Simulation summary

formula, symmetry, case, functional, remark, result, observed
monoclinic InAlTe3, "C2/m, #12", -, rVV10, -, volume 34 Å³/atom, -
rhombohedral Sc2ZnSnO6, "R3, #146", -1% uniaxial strain parallel to [0001], MACE-MPA-0 (machine-learned potential), -, "energy relative to the unstrained cell 0.633 meV/atom; uniaxial stress, positive in tension -1.682 GPa", -
tetragonal Ag2CdGeS4, "I-42m, #121", -2% uniaxial strain parallel to [100], HSE06, without LO-TO splitting, top optical phonon 384 cm-1, -
cubic YRhPdZn, "F-43m, #216", -, optB88-vdW, -, density of states within about 0.2 eV of the Fermi level 0.518 states/eV per atom; mean Fermi velocity 4.277 10⁵ m/s, -
cubic NbO (niobium monoxide), "Pm-3m, #221", +2% isotropic strain within the (110) plane, SevenNet-0 (machine-learned potential), -, lowest optical phonon at the zone centre (negative if imaginary) 50.57 cm⁻¹, -
zinc-blende cadmium telluride, "F-43m, #216", under 1 GPa pressure, PBEsol, -, volume 33 Å³/atom, CdTe (F-43m) at ambient pressure: volume = 34.01 Å³/atom (diffraction)
rhombohedral WCl3 (tungsten(III) chloride), "R-3c, #167", -, HSE06, "doubtful: a missing or small moment may come from starting with too little spin, or none", lowest optical phonon at the zone centre (negative if imaginary) 89.86 cm⁻¹, -
rhombohedral CoIr3Sb4Te4, "R3, #146", -2.4% isotropic strain within the (0001) plane, PET-OMat-S (machine-learned potential), -, "energy relative to the unstrained cell 19.55 meV/atom; mean in-plane stress, positive in tension -6.008 GPa", -